Simulation summary

[PBEsol] Ag₂MgPb (P6₃/mmc): electronic density of states near the Fermi level (within about 0.2 eV) = 0.277 states/eV per atom
[PBE] BP (boron phosphide) (P-6m2): electronic density of states near the Fermi level (within about 0.2 eV) = 0.300 states/eV per atom, mean Fermi velocity ⟨v_F⟩ = 15.00 10⁵ m/s
[PBE] fcc calcium: electronic density of states near the Fermi level (within about 0.2 eV) = 1.309 states/eV per atom, mean Fermi velocity ⟨v_F⟩ = 3.841 10⁵ m/s, direction-averaged ω_p = 4.250 eV, orientation-averaged ρλ product = 12.00 10⁻¹⁶ Ω m²
[AM05] Mo3Fe3Sn2 (Amm2), +2.4% uniaxial strain along [001]: electronic density of states near the Fermi level (within about 0.2 eV) = 0.687 states/eV per atom, spin polarisation of the electronic states near the Fermi level = -3.30 %, maximum atom-resolved spin moment = 2.296 μB
[LDA] ScZr₃Si₄ (Imm2), +1% biaxial strain in the (001) plane: electronic density of states near the Fermi level (within about 0.2 eV) = 0.476 states/eV per atom
[r2SCAN] Hf₂Zr₂NbN₅ (R3m), -4.5% biaxial strain in the (0001) plane: electronic density of states near the Fermi level (within about 0.2 eV) = 0.289 states/eV per atom, E(ε) − E(0) = 72.14 meV atom⁻¹, average of the two in-plane principal stresses (tension taken as positive) = -22.95 GPa
[WC] CsCl-type NiMn, +3% shear strain between [001] and [110]: electronic density of states near the Fermi level (within about 0.2 eV) = 0.751 states/eV per atom, spin polarisation of the electronic states near the Fermi level = -64.70 %, maximum atom-resolved spin moment = 3.430 μB, E(ε) − E(0) = 3.818 meV atom⁻¹, shear stress component = 3.392 GPa
[PBEsol] TaOTe (Cmmm): electronic density of states near the Fermi level (within about 0.2 eV) = 0.644 states/eV per atom
[r2SCAN] HfTiW₄ (F-43m), +4.5% shear strain between [001] and [110]: electronic density of states near the Fermi level (within about 0.2 eV) = 0.385 states/eV per atom, E(ε) − E(0) = 11.90 meV atom⁻¹, shear stress component = 4.867 GPa
[PBE] PtCd2Zn (P4/mmm), +2% uniaxial strain along [001]: electronic density of states near the Fermi level (within about 0.2 eV) = 0.343 states/eV per atom, mean Fermi velocity ⟨v_F⟩ = 9.735 10⁵ m/s
[PBEsol] Fe₅Co₃ (Im-3m), +1.6% biaxial strain in the (001) plane, other dimensions held: electronic density of states near the Fermi level (within about 0.2 eV) = 0.461 states/eV per atom, spin polarisation of the electronic states near the Fermi level = -31.15 %, maximum atom-resolved spin moment = 2.683 μB, E(ε) − E(0) = 7.980 meV atom⁻¹, average of the two in-plane principal stresses (tension taken as positive) = 7.425 GPa
[PBE] Fe₂GaAs (P2₁): electronic density of states near the Fermi level (within about 0.2 eV) = 0.992 states/eV per atom
[PBEsol] cubic perovskite lanthanum ferrite: electronic density of states near the Fermi level (within about 0.2 eV) = 0.434 states/eV per atom, spin polarisation of the electronic states near the Fermi level = -51.34 %, maximum atom-resolved spin moment = 2.829 μB [lab value: LaFeO3 (Pnma): ordered moment 4.65 μB (for Fe, 43 K, neutron powder diffraction)]
[revPBE+D3(BJ)] hcp silver (P6₃/mmc): electronic density of states near the Fermi level (within about 0.2 eV) = 0.282 states/eV per atom, mean Fermi velocity ⟨v_F⟩ = 13.21 10⁵ m/s
[PBE+D3(BJ)] AuSbS₂ (P4mm), -1.2% uniaxial strain along [110]: electronic density of states near the Fermi level (within about 0.2 eV) = 0.230 states/eV per atom, mean Fermi velocity ⟨v_F⟩ = 10.44 10⁵ m/s, E(ε) − E(0) = 1.265 meV atom⁻¹, σ (uniaxial, tension positive) = -1.592 GPa
[PBE] YSc₂BN₄ (I4/mmm): electronic density of states near the Fermi level (within about 0.2 eV) = 0.033 states/eV per atom
[vdW-DF-C09] LaTi₂SbO₆ (Cm): electronic density of states near the Fermi level (within about 0.2 eV) = 0.168 states/eV per atom
[LDA (VWN)] Li4Mg (C2/m), +1.5% biaxial strain in the (001) plane: electronic density of states near the Fermi level (within about 0.2 eV) = 0.508 states/eV per atom
[LAK] Ag3Cu2NiSn2 (R3m), at 12 GPa: electronic density of states near the Fermi level (within about 0.2 eV) = 0.314 states/eV per atom
[BLYP] Ti₂RuAl (P4/mmm): electronic density of states near the Fermi level (within about 0.2 eV) = 0.921 states/eV per atom, mean Fermi velocity ⟨v_F⟩ = 2.640 10⁵ m/s
[PBEsol] CuCdSe2 (R3m), on the lattice of CuZnSe2: electronic density of states near the Fermi level (within about 0.2 eV) = 0.478 states/eV per atom, mean Fermi velocity ⟨v_F⟩ = 4.817 10⁵ m/s
[MS2] NaSb₂ (Fd-3m), on the lattice of NaBi2 (remark: doubtful): electronic density of states near the Fermi level (within about 0.2 eV) = 0.382 states/eV per atom
[PBE] WP (tungsten phosphide) (P-6m2), at 2.5 GPa: electronic density of states near the Fermi level (within about 0.2 eV) = 0.368 states/eV per atom, mean Fermi velocity ⟨v_F⟩ = 7.025 10⁵ m/s
[TPSS] Ag₄CuInSn₂ (Pm), -2% biaxial strain in the (010) plane: electronic density of states near the Fermi level (within about 0.2 eV) = 0.307 states/eV per atom